Calculated properties

Mo3N2 (R-3m, #166)
functional: HSE06
remark: without LO-TO splitting
highest phonon wavenumber at q = 0 (without LO–TO splitting): 622 cm⁻¹

h-boron nitride (P63/mmc, #194)
functional: HSE06
remark: doubtful: the step to a band edge, which was taken from another method's bands, may not hold here
calculated direct band gap: 6.028 eV
experiment: BN (hexagonal layered, P63/mmc): smallest direct gap = 6.36 eV (film, 300 K, photocurrent excitation spectroscopy)

germanium(IV) selenide (P63mc, #186), -4.5% biaxial strain in the (0001) plane
functional: HSE06
calculated E_g: 0.00 eV
experiment: unstrained GeSe2 (amorphous): optical gap = 2.24 eV (298 K, approximate)

Cs3NaTe (Pm-3m, #221)
functional: SOGGA
calculated direct band gap: 0.536 eV

Al2PAs (P-4m2)
functional: PBEsol
lowest zone-centre optic mode frequency (negative when imaginary): 113.9 cm⁻¹
mean high-frequency relative permittivity: 8.943
directionally averaged long-wavelength refractive index: 2.990

ordered NaBeP0.5As0.5 (P-6m2, #187)
functional: r²SCAN
electron effective mass: 0.55 mₑ

ZrSnO4 (I-4m2)
functional: PET-OMAD-S (machine-learned potential)
orientation-averaged phonon thermal conductivity at 300 K: 15.73 W/m-K
phonon thermal conductivity perpendicular to the c-axis at 300 K: 19.05 W/m-K
c-axis lattice thermal conductivity at 300 K: 9.082 W/m-K
orientation-averaged phonon thermal conductivity at 300 K for isotopically pure material: 15.95 W/m-K

NbRh2 (Fd-3m, #227)
functional: PBEsol
density of states within about 0.2 eV of the Fermi energy: 1.438 states/eV per atom
Voigt–Reuss–Hill shear modulus: 113.8 GPa
E_Hill: 298.1 GPa
stiffness matrix element C11: 374.6 GPa
stiffness matrix element C12: 205.4 GPa
stiffness matrix element C44: 138.7 GPa